DFT results

| Formula | Symmetry | Case | Theory | Remark | Calculated smallest direct gap [eV] | experiment |
|---|---|---|---|---|---|---|
| NaGe$_{3}$P$_{3}$ | Pmc2$_{1}$ | (001) plane strained biaxially by -3% | PBE | - | 1.708 | - |
| YInN2 | C2/m | - | PBE | - | 0.627 | - |
| ordered In$_{0.75}$Ga$_{0.25}$S | - | isolated sheet, in-plane ε$_{xx}$ = ε$_{yy}$ = +1% | HSE03 | - | 2.635 | - |
| K$_{2}$TaNbO$_{6}$ | Fm$\bar{3}$m | - | GW (G0W0 from PBEsol) | - | 3.015 | - |
| Cu$_{2}$InAlO$_{4}$ | C2/m | (001) plane strained biaxially by +0.5% | RPBE | - | 0.861 | - |
| trigonal SrSnMoO6 | P312 | in the unit cell of CaSnMoO6 | HSE06@PBE | - | 3.984 | - |
| GeSb$_{2}$S$_{4}$ | R3m | uniaxial strain ε = +4.5% along [11$\bar{2}$0] | HSE06 | doubtful: the gap is so narrow that the bands may be crossed or inverted | 0.108 | - |
| MgZnO2 | Pmn21 | -3% uniaxial strain along [010] | LAK | - | 2.521 | MgZnO2 (alloy, P63mc): band gap 4.5 eV (film) |